compound; space group; case; theory; remark; result; measured
CuNi2Mn; Cmmm, No. 65; -; GGA-PBE; "not the ground state; doubtful"; spin polarization near the Fermi level -22.07 %; -
TaHf4N5; I4/mmm, No. 139; -; GGA-PBE; -; calculated band gap 0.00 eV; -
wurtzite InAs; -; +1% (11-20) biaxial strain; GGA-PBEsol; -; calculated band gap 0.00 eV; InAs (wurtzite, P63mc): band gap 0.48 eV (nanostructure, 10 K, polarized photocurrent spectroscopy)
ordered InAs0.5P0.5; P-4m2, No. 115; -1.2% (001) biaxial strain; GFN1-xTB (tight binding); -; "strain energy 1.536 meV per atom; average in-plane stress (σxx + σyy)/2 (tensile > 0) -0.748 GPa"; -
rutile-type IrO2; -; -4.5% (001) biaxial strain; PET-OMAD-S (machine-learned potential); -; volume 9.9 Å3/atom; unstrained IrO2 (P42/mnm): volume 10.68 Å³/atom (diffraction)
GeSi3C3Sn; Pmm2, No. 25; -3% uniaxial strain parallel to [100]; GFN1-xTB (tight binding); -; volume 13.6 Å3/atom; -
SnSi3Ge4; Cc; -; r²SCAN; -; volume 22.9 Å3/atom; -
A15 PtNb3; -; -; GGA-PBE; -; D(E) averaged from about 0.2 eV below to about 0.2 eV above EF 1.248 states/eV per atom; -